{"formula": "K4CuCl5", "sg": "C2/m, No. 12", "xc": "r²SCANh", "volume per atom [Å³ per atom]": 30.4}
{"formula": "NdInSbN", "sg": "P63mc", "xc": "HSE06", "volume per atom [Å³ per atom]": 24.4}
{"formula": "PbBi7PdGa15O36", "sg": "P1, No. 1", "xc": "r²SCANh", "magnetic moment per atom [μB per atom]": 0.00}
{"formula": "K2CN2", "sg": "C2/m, No. 12", "xc": "r²SCAN+rVV10", "D_calc [g/cm3]": 2.24, "E_hull (compound itself excluded from the hull) [meV atom⁻¹]": -167, "crystal binding energy relative to isolated atoms [eV/atom]": 4.46}
{"formula": "ThPt3Be2", "sg": "P6/mmm, No. 191", "xc": "PBEsol", "shear modulus G [GPa]": 92, "Young's modulus (Y) [GPa]": 237}
{"formula": "SnO(SO4)", "sg": "C2/c, No. 15", "case": "(010) face", "xc": "r2SCAN", "remark": "perhaps lowered by a distortion", "surface formation energy [J m⁻²]": 0.79}
{"formula": "Ga8O11F2", "sg": "C2/m, No. 12", "xc": "r²SCAN+rVV10", "D_calc [g/cm3]": 5.86, "E_hull (compound itself excluded from the hull) [meV atom⁻¹]": 46, "crystal binding energy relative to isolated atoms [eV/atom]": 4.89}
{"formula": "Th2SnO5", "sg": "P4/nmm, No. 129", "xc": "r2SCAN", "formation energy from the elements [eV/atom]": -3.46}
{"formula": "CsMg4P3", "sg": "P4/mmm, No. 123", "xc": "r2SCAN", "Young's modulus (Y) [GPa]": 54}
{"formula": "MgTe", "sg": "P63/mmc", "xc": "HSE06", "calculated direct band gap [eV]": 2.18, "experimental value": "MgTe (F-43m): band gap 3.6 eV"}
{"formula": "BeSiB2", "sg": "P4_2/mmc, No. 131", "xc": "r2SCAN", "formation energy from the elements [eV/atom]": 0.42}
{"formula": "Sc6Hf15C19", "sg": "P-3, No. 147", "xc": "r2SCAN", "B_0 [GPa]": 190}